crystal; space group; case; method; remark; calculated bandgap [eV]; measured
Ti3WSi4; Pmm2; -; LDA; -; 0.00; -
TaFeF6; Fm-3m; -; WC; -; 0.00; -
RhPt3Mo4; Cmm2; -; r2SCAN; -; 0.00; -
CaF2; Pnma; -; HSE06; -; 9.83; CaF2 (Fm-3m): band gap = 11.8 eV
NaIrS2; P3m1; -; rSCAN; -; 1.29; -
As; P-3m1; -; HSE06+D3(BJ); -; 0.00; As (amorphous): band gap = 1.18 eV (300 K)
AgCsBr2; P4/nmm; -; r²SCAN+D3(BJ)-ATM; -; 2.43; -
Ti2LaKO6; C2/m; +1% uniaxial deformation along [010]; mBEEF; -; 4.02; -
TiF; R-3m; at 6 gigapascals; r²SCAN+D3(BJ)-ATM; -; 0.00; -
Zn3CdSeTe3; R3m; at 4 gigapascals; r2SCAN; -; 1.60; -
ordered In0.2Ga0.8As; I-4; -; PBEsol; -; 0.22; In0.2Ga0.8As (alloy, F-43m): band gap = 1.13 eV (film, 300 K, direct, epitaxial single crystal on (100) GaAs, n = 1e17 to 1e18 cm-3, electroreflectance)
CdSiN2; R-3m; using the CdCN2 cell parameters; r2SCAN; -; 0.00; -
Tl3TeCl; C2/m; -; rVV10; -; 0.24; -
Cu2Al2SeS3; C2; -; vdW-DF-cx; -; 1.55; -
In2AlMgSr2; Cm; -; HSE06; -; 0.00; -
Cu2RhBa; R3m; -; HSE06; -; 0.00; -
ZrTaSe3Te; P3m1; at 4 GPa; optB88-vdW; -; 0.00; -
ZB InP; -; -2% isotropic strain within the (110) plane; PBEsol; -; 0.58; unstrained InP (sphalerite, F-43m): band gap = 1.35 eV (at Γ)
γ-P3N5; Imm2; -1% uniaxial deformation along [100]; HSE06; -; 4.17; P3N5 (amorphous): optical gap = 5.1 eV (film, approximate value)
Na2ZrBr6; Fm-3m; -; r2SCAN; -; 2.97; -
Pd2ZrSr; P4/mmm; -; HSE06; -; 0.00; -
β-Si3N4; -; at 9 gigapascals; HSE06; -; 5.93; Si3N4 (amorphous) at ambient pressure: band gap = 5.0 eV (approximate value)
NbHfSi2O7; C2; using the HfVSi2O7 cell parameters; HSE06; -; 0.00; -
Ni2BaP2; I4/mmm; -; HSE06; -; 0.00; band gap = 0 eV (a metal, no gap)
ZrPtCuAl; F-43m; -; r2SCAN; -; 0.00; -
MgHg2Zn3Te6; P3m1; -3.6% uniaxial strain along [0001], other dimensions held; HSE06; -; 1.32; -
Ni2Co; Fmmm; -; PBEsol+DMFT; -; 0.00; -
ordered In0.6Al0.4P; Imm2; -; HSE06; -; 2.28; In0.6Al0.4P (alloy, P63mc): band gap = 2.23 eV (nanostructure, 300 K, photoluminescence)
ordered Ge0.5Sn0.5O2; P2/c; -; HSE06; -; 3.47; -
PbSn2GeSe2Te2; Pm; (001) plane strained biaxially by +1.6%, remaining dimensions unchanged; rVV10; -; 0.43; -
CuBa; Cmcm; -; HSE06; doubtful: it relaxed to a cell whose proportions differ from the given one's by over 8%; 0.00; -
Zn4RbP3; R-3m; using the KZn4P3 cell parameters; HSE06; -; 0.96; -